Simulation summary

SO2 (Aea2) by rVV10 => formation energy per atom -1.17 eV atom⁻¹
IrPd3In4 (#123) by r2SCAN => ρ(300 K) 12.1 micro-ohm cm
AlPS4 (#82) by PET-OMAD-S+D3(BJ) (machine-learned potential) (remark: without LO-TO splitting) => ω_max(Γ) 548 cm^-1
HgZn3SeTeS2 (#25) by RS-DDH => calculated energy band gap 1.00 eV
Co2NiCu3Sn6 (#148), P = 12 GPa by N12 => average DOS within approximately ±0.4 eV of the Fermi level 0.488 states/eV per atom
BaLiCu2 (#160) by SOGGA => average DOS within approximately ±0.2 eV of the Fermi level 0.655 states/eV per atom, average band velocity magnitude at EF 3.281 10⁵ m/s, ħω_p (directional average) 3.522 eV, ħω_p,ab 3.938 eV, c-axis Drude plasma frequency 2.489 eV, (ρλ)_avg over directions 17.35 10⁻¹⁶ Ω m²
Nb3CrC4 (Pm-3m), +2% biaxial strain in the (001) plane by HISS => magnetization M 0.31 μB/atom
HfAlSe (P4/nmm) by HSEsol+SOC => cell volume per atom 18.8 Å³ per atom
stannite Cu2ZnGeS4, +0.8% uniaxial deformation along [001] by r2SCAN (remark: without LO-TO splitting) => ω_max(Γ) 372 cm^-1
SrTiSb (#139), same cell size and shape as SrScSb by MACE-MPA-0 (machine-learned potential) => minimum optical phonon frequency ω_min at the Γ point (imaginary modes negative) 65.01 cm^-1
RuFeO3 (#38) by SevenNet-0 (machine-learned potential) (remark: not the ground state; doubtful: it relaxed to a cell whose proportions differ from the given one's by over 8%) => minimum optical phonon frequency ω_min at the Γ point (imaginary modes negative) 107.9 cm^-1
Ru2Ni (#164), ε_biax = +0.8% in the (0001) plane by r2SCAN => unit-cell parameter a 2.663 angstrom, lattice parameter c 6.293 angstrom, density ρ 11.21 g/cm³, avg. NN distance rNN 2.599 angstrom, min. Ru–1NN distance 2.597 angstrom, longest center-to-vertex distance in the Ru coordination polyhedron 2.663 angstrom
ZrTiZn4 (F-43m) by PBEsol => formation energy per atom -0.27 eV atom⁻¹
La2CdO2 (#139), same cell size and shape as La2ZnO2 by r2SCAN => minimum optical phonon frequency ω_min at the Γ point (imaginary modes negative) 78.64 cm^-1
Y2Si3 (#43) by r2SCAN => ρ(300 K) 55.1 micro-ohm cm
Rh3Al (Pm-3m) by LDA => formation energy per atom -0.44 eV atom⁻¹
Pb4Sb2O (I4/mmm) by r2SCAN (remark: without LO-TO splitting) => ω_max(Γ) 118 cm^-1
AlBN2 (P3m1), at 6 GPa by HSE06 => calculated direct gap Eg,dir 6.790 eV
MgAu2Al (#123) by r2SCAN => cell volume per atom 16.6 Å³ per atom
SnGeO4 (Pmmm) by MACE-MPA-0 (machine-learned potential) => minimum optical phonon frequency ω_min at the Γ point (imaginary modes negative) 87.46 cm^-1
MgPtPdSi (Pmmm) by PBEsol (remark: without LO-TO splitting) => ω_max(Γ) 321 cm^-1
2H-WS2 (#194), P = 6 GPa by LDA => cell volume per atom 15.8 Å³ per atom; vs measured: WS2 (P63/mmc) at ambient pressure: volume = 17.68 Å³/atom (diffraction)
Ti3VC2As2 (#156), same cell size and shape as Ti3VC2Sb2 by r2SCAN+D3(BJ)+SOC => calculated energy band gap 0.00 eV
BAl6P6As (#160) by r2SCAN+SOC (remark: doubtful: it includes the strain energy of another functional's geometry) => formation energy per atom -0.55 eV atom⁻¹